How well do first-principles methods describe DyFeO3 orthoferrite?

Density
- expt.: 7.816 g/cm³ (single crystal, X-ray density, X-ray diffraction)
- calculated, DFT-r2SCAN: 7.92 g/cm³
- calculated, r²SCANh: 7.96 g/cm³
- calculated, r²SCAN+U: 7.87 g/cm³

Highest zone-center phonon (calculated without LO-TO splitting)
- expt.: 639 cm⁻¹ (orthorhombic perovskite, Pnma setting, Raman measurement quoted from earlier work)
- expt.: 639.4 cm⁻¹ (powder, 80 K, Raman)
- calculated, r²SCAN+U: 654 cm⁻¹